formula	symmetry	system	method	remark	result	experimental value
AlAs	Pa-3	neutral Al vacancy, 32-atom cell	DFT-PBEsol	-	average outward displacement of the defect's nearest neighbors -0.060 Å; maximum host-atom displacement Δr_max 0.390 Å	-
2H-tungsten(IV) selenide	-	-	r²SCANh	-	calculated widest band gap in the vicinity of the Fermi level 1.484 eV; calculated E_gap (HOMO-LUMO) 1.484 eV	band gap = 1.2 eV (n-type)
NaInSe2	R-3m	(11-20) surface, 4.0 Å film	DFT-PBEsol	-	surface energy γ 0.25 J/m2	-
NbP	I41md	-	DFT-r2SCAN	doubtful: it includes the strain energy of another functional's geometry	E_f -1.06 eV atom⁻¹	-
corundum-type In2O3	R-3c	(0001) surface, 4.9 Å film	PBE0@PBE	-	electron affinity 3.93 eV	In2O3 (Ia-3): electron affinity = 4.5 eV
Zr3CN2	I4/mmm	-	PET-MAD-S 1.6 (machine-learned potential)	-	cell volume per atom 12.5 Å³ per atom	-
lithium gallium disulfide (11-20) surface	P3m1	film thickness 11.4 Å	DFT-PBEsol	-	nearest-neighbor distance averaged over all atoms 2.255 Å; film thickness (nucleus to nucleus) 10.57 Å; minimum distance between any two atoms 2.140 Å	-
ThFe2CSi	Cmcm	neutral silicon vacancy, 30 atoms/cell	DFT-PBEsol	doubtful	average outward displacement of the defect's nearest neighbors -0.030 Å; maximum host-atom displacement Δr_max 0.133 Å	-
cubic rubidium tetrahydridoborate	F-43m	-	DFT-PBEsol	-	cell volume per atom 13.1 Å³ per atom	-
Hf4CN3	Pm-3m	neutral interstitial nitrogen, 32-site supercell, all Δμ = 0 relative to the elemental phases	DFT-r2SCAN	doubtful	E_form 3.06 eV	-
TiPtSeS2Te	-	two-dimensional crystal	DFT-PBE	-	E_f -0.72 eV atom⁻¹	-
Y4SeSTe4	Imm2	-	DFT-r2SCAN	-	calculated minimum direct band gap 1.210 eV	-
InAlN2 (11-20) surface	P3m1	film thickness 6.6 Å	PET-OMat-S (machine-learned potential)	-	surface energy γ 1.35 J/m2	-
PbS	P63mc	(11-20) surface, 8.2 Å film	revPBE	-	ionization potential 4.48 eV	PbS (Fm-3m): ionisation energy = 5 eV (photoemission threshold)
WS2	P63/mmc	-	DFT-r2SCAN	doubtful: it includes the strain energy of another functional's geometry	E_f -0.93 eV atom⁻¹	formation enthalpy = -0.8962 eV/atom (C7, 298.15 K)
iron monoboride (001) surface	Cmcm	film thickness 10.3 Å	DFT-PBEsol	-	N(E) within ~0.2 eV of EF 0.761 states/eV per atom; spin polarization near EF -52.39 %; largest local spin magnetic moment μ_spin 1.725 Bohr magnetons	-
NiCu6	C2/m	-	MACE-MPA-0 (machine-learned potential)	-	bulk modulus B0 138 GPa	-
monoclinic KO3Cl (010) surface	-	film thickness 11.2 Å	DFT-r2SCAN	-	calculated bandgap energy 5.75 eV	bulk KO3Cl (P21/m): band gap = 8.0 eV (reflection and photoemission yield spectra)
YNaOS (11-20) surface	P3m1	film thickness 8.5 Å	DFT (LDA)	-	calculated bandgap energy 2.71 eV	-
GaAl2N3 (100) surface	Cmc21	film thickness 14.1 Å	HSE06@PBE	-	ionization potential 6.79 eV	-
α-titanium aluminium carbide 312	-	nitrogen-for-carbon substitution, 1-in-16 replacement	RPBE	-	N(E) within ~0.4 eV of EF 0.326 states/eV per atom	-
baddeleyite-type hafnium(IV) oxide (010) surface	-	film thickness 7.7 Å	HSE06@PBE	-	calculated bandgap energy 3.41 eV	bulk HfO2 (monoclinic, P21/c): band gap = 5.7 eV
FeNiB (110) surface	Fmmm	film thickness 7.1 Å	DFT-PBEsol	doubtful	largest local spin magnetic moment μ_spin 2.594 Bohr magnetons	-
Li4H4SeSO10	P1	-	DFT-PBEsol	-	ΔH_mix relative to Li2H2SeO5 (P21) and Li2H2SO5 (P21) 0.818 meV/atom	-
Ge5Si9	C2	neutral germanium vacancy (site 1 of 3), Si-rich limit, 28-atom supercell	DFT-PBE	-	E_form 3.54 eV	-
elemental tin	-	film with its surfaces parallel to the (110) planes, thickness ~12 Å, Si replacing the outermost Sn atoms	DFT (LDA)	-	calculated bandgap energy 0.00 eV	-
Mn2SeTe	R3m	(11-20) surface, 6.3 Å film	DFT-PBEsol	not the ground state	N(E) within ~0.2 eV of EF 0.578 states/eV per atom; spin polarization near EF 52.90 %; largest local spin magnetic moment μ_spin 4.096 Bohr magnetons	-
NiSi	Pmmn	neutral Ni vacancy, 32-atom cell, Si-rich	r²SCAN+rVV10	doubtful: it includes the strain energy of another functional's geometry	E_form 1.06 eV	-
RbK2B2Ta3O12	Amm2	-	DFT-PBEsol	-	mean separation ⟨d⟩ between rubidium and its 17 closest neighbors 3.089 Å	-
GeSn5N8	Pm	-	PET-OMAD-S (machine-learned potential)	-	cell volume per atom 15.5 Å³ per atom	-
CsCl-type LiHg	-	lead-for-mercury substitution, 1-in-16 replacement	DFT-r2SCAN	-	energy of substitution 0.09 eV	-
Al6P2As3Sb (010) surface	Cm	film thickness 12.1 Å	PW91	doubtful: it includes the strain energy of another functional's geometry	surface energy γ 0.68 J/m2	-